PET-OMat-S (machine-learned potential) gives Al2B3N5 (space group Cm) ((001) biaxial strain, ε = -3%) a cell volume per atom of 8 Å³ per atom.

PBE predicts that Y3In2BN6 (space group P4mm) has a cell volume per atom of 14 Å³ per atom.

PET-OMat-S (machine-learned potential) predicts that In4AlP5 (space group Imm2) ((100) biaxial strain, ε = -2.4%) has a cell volume per atom of 24 Å³ per atom.

Stillinger-Weber (force field) predicts that Cd4HgSSe4 (space group R3m) (under 4 GPa) has a cell volume per atom of 25 Å³ per atom.

SevenNet-0+D3(BJ) (machine-learned potential) gives SnCaHf2O6 (space group Amm2) a cell volume per atom of 14 Å³ per atom.

PBEsol gives Ti3PtSi4 (space group Pm) a cell volume per atom of 14 Å³ per atom.

PBE predicts that Cr8PdGe2Sb4 (space group I-42m) has a cell volume per atom of 16 Å³ per atom.

MACE-MPA-0 (machine-learned potential) predicts that magnesium metasilicate (space group C2/m) ((100) biaxial strain, ε = -1.5%) has a cell volume per atom of 10 Å³ per atom. In the lab, unstrained MgSiO3 (Pbca) shows a volume of 10.43 Å³/atom (diffraction).

PBE gives Ba2TiSnO6 (space group P4/mmm) ((100) biaxial strain, ε = -1.6%) a cell volume per atom of 14 Å³ per atom.

r²SCAN+rVV10 predicts that Ta2Mo2SeTe7 (space group Pm) has a cell volume per atom of 26 Å³ per atom.

PBE gives FeCoB2 (space group Pmn21) a cell volume per atom of 8 Å³ per atom.

PET-OMat-S (machine-learned potential) predicts that CoPtNi6Si8 (space group Pm) (under 10 GPa) has a cell volume per atom of 12 Å³ per atom.

r2SCAN predicts that Cs4HgNi3F12 (space group R-3m) has a cell volume per atom of 17 Å³ per atom.

PBE predicts that PdNiGe2 (space group P21/m) ((001) biaxial strain, ε = -0.5%) has a cell volume per atom of 15 Å³ per atom.

PET-OMat-S (machine-learned potential) predicts that Zr3Ge2SiN8 (space group Pm) has a cell volume per atom of 15 Å³ per atom.

PET-MAD-S 1.6 (machine-learned potential) gives Ca2ZnN2 (space group I4/mmm) (+1.2% uniaxial strain along [110]) a cell volume per atom of 16 Å³ per atom. In the lab, unstrained Ca2ZnN2 (I4/mmm) shows a volume of 16.26 Å³/atom (diffraction).